formula  space group  functional  volume per atom [A^3/atom]  experiment
AlZn₂Mg₄LiO₈  I4/mmm  r²SCAN+rVV10  9.1  -
AgHF2  Amm2  r²SCAN  12.9  -
Ir₄Ag₄O₁₃  F4̄3m  r²SCAN  12.2  -
ZnAl2P4H4  I-4  HSEsol  16.3  -
In₃Se  R3̄m  r²SCAN+rVV10  26.1  -
Gd₃La  P6₃/mmc  r²SCAN+rVV10  34.6  -
PbB₄O₇  Pmn2₁  r²SCAN  8.6  volume = 8.58 Å³/atom (293 K, diffraction)
CuTe  R3̄m  r²SCAN+D4  23.4  CuTe (Pmmn): volume = 21.37 Å³/atom (diffraction)
Pb₂HfSc₂N₂  P3̄m1  r²SCAN  17.9  -
Cs2Mg2SiSe  Pmma  r²SCAN+rVV10  31.3  -
Pt3B  P6322  r²SCAN  13.7  -
Y3GaN  Pm-3m  r²SCAN+rVV10  21.1  -